Formula  Symmetry  Case  measured  Functional  Remark  Result
rock-salt InP(110)  Fm-3m  5.8 Å film  InP (F-43m): work function 4.65 eV ((110) face)  revPBE  -  electron work function 4.47 eV
rhombohedral NiTiSi4(11-20)  R-3m  3.6 Å film  -  DFT-LDA  -  computed energy gap 0.00 eV
rock-salt LiCl  Fm-3m  (110) surface, 7.2 Å film  -  GGA-PBEsol  -  VBM depth below vacuum 6.78 eV
Mo2Pt3Pd  Pmm2  (110) surface, 6.7 Å film  -  GGA-PBEsol  -  surface energy 2.31 J/m2
ZrGa2-type Al2Ti(010)  -  12.0 Å film  -  DFT-LDA  -  ⟨d_NN⟩ 2.678 Å; z_max − z_min of the slab's atomic positions 10.16 Å; shortest interatomic distance d_min 2.633 Å
monoclinic LiNaCO3  C2/m  -  -  GGA-PBEsol  doubtful: it includes the strain energy of another functional's geometry  ΔH_f -1.77 eV/atom
C  Fd-3m  (111) surface, 6.2 Å film, hydrogen-capped  -  GGA-PBEsol  -  VBM depth below vacuum 3.81 eV
Ti2TaAl5  P4/mmm  Nb substituting for Ta, 1 in 4  -  GGA-PBEsol  -  unit-cell edge length a 3.907 Å; c-axis length 8.256 Å; mean dopant-site bond length (CN = 12) 2.812 Å; relative change in volume per atom -0.029 %
MgCd2ZnS4  Pm  -  -  r2SCAN+D4  -  bulk modulus K 65 GPa
orthorhombic VMnP2(100)  Pmn2_1  9.2 Å film  -  AM05  doubtful: it includes the strain energy of another functional's geometry  surface energy 2.18 J/m2
WMoSe2Te2  P3m1  I substituting for Se (next to 3 W), 1 in 8  -  PET-OMAD-S+D3(BJ) (machine-learned potential)  -  substitution energy E_sub 0.98 eV
hexagonal WTaS2Se2  P-6m2  Li_i×, 24-atom cell, from the pure elements  -  vdW-DF-C09  doubtful: it includes the strain energy of another functional's geometry  formation energy E_f -1.61 eV